Calculated properties

FeNi7Ge4O16 (space group P-1, triclinic) was studied in PBE+U, where its formation energy per atom equals -1.67 eV per atom.
W3ReS7Te (space group P3m1, trigonal) was studied in rVV10, where its formation energy per atom equals -0.68 eV per atom.
In experiments on CuInS2 (I-42d), the formation enthalpy is -222 kJ/mol (give or take 0.034, from 902 to 1,110 K, by Knudsen-cell mass spectrometry). Within PET-OMAD-S (machine-learned potential), CuAu-type copper indium disulfide is found to have a formation energy per atom of -0.51 eV per atom.
KLiTa2S6 (space group Cmmm) was studied in DFT-PBEsol, where its formation energy per atom equals -0.95 eV per atom.
AlB5N4P2 (space group Cm, monoclinic) was studied in PBE+D3 (remark: doubtful: it includes the strain energy of another functional's geometry), where its formation energy per atom equals -0.49 eV per atom.
Within MACE-MPA-0 (machine-learned potential), MnRuPtCo (space group P4mm, tetragonal) (remark: not the ground state) is found to have a formation energy per atom of 0.00 eV per atom.
Within DFT (r2SCAN), nickel monogermanide (NiGe) (space group P63/mmc, hexagonal) is found to have a formation energy per atom of -0.24 eV per atom.
TiZr2NbSi4 (space group Pmmm, orthorhombic) was studied in PET-MAD-S 1.6 (machine-learned potential), where its formation energy per atom equals -0.46 eV per atom.
AlBNP (space group Cm, monoclinic) was studied in PET-OMat-S (machine-learned potential) (remark: doubtful: it includes the strain energy of another functional's geometry), where its formation energy per atom equals -0.39 eV per atom.
Sc2Co12P7 (space group P-6, hexagonal) was studied in DFT-PBE, where its formation energy per atom equals -0.82 eV per atom.
Within PBE+D3(BJ), NbWMo2S8 (space group P3m1, trigonal) is found to have a formation energy per atom of -1.02 eV per atom.
Within DFT-PBE, Co6BP (space group C2, monoclinic) is found to have a formation energy per atom of -0.25 eV per atom.
W2MoGeSi5 (space group Cm) was studied in DFT (r2SCAN), where its formation energy per atom equals -0.28 eV per atom.
Within DFT (r2SCAN), Ti2IrCu (space group P4/mmm) (remark: doubtful: it includes the strain energy of another functional's geometry) is found to have a formation energy per atom of -0.53 eV per atom.
NaLaSn2O6 (space group Amm2, orthorhombic) was studied in DFT-PBEsol, where its formation energy per atom equals -2.19 eV per atom.
Within DFT-PBE, PbLaFe2O6 (space group R32, rhombohedral) (remark: doubtful: it includes the strain energy of another functional's geometry) is found to have a formation energy per atom of -1.83 eV per atom.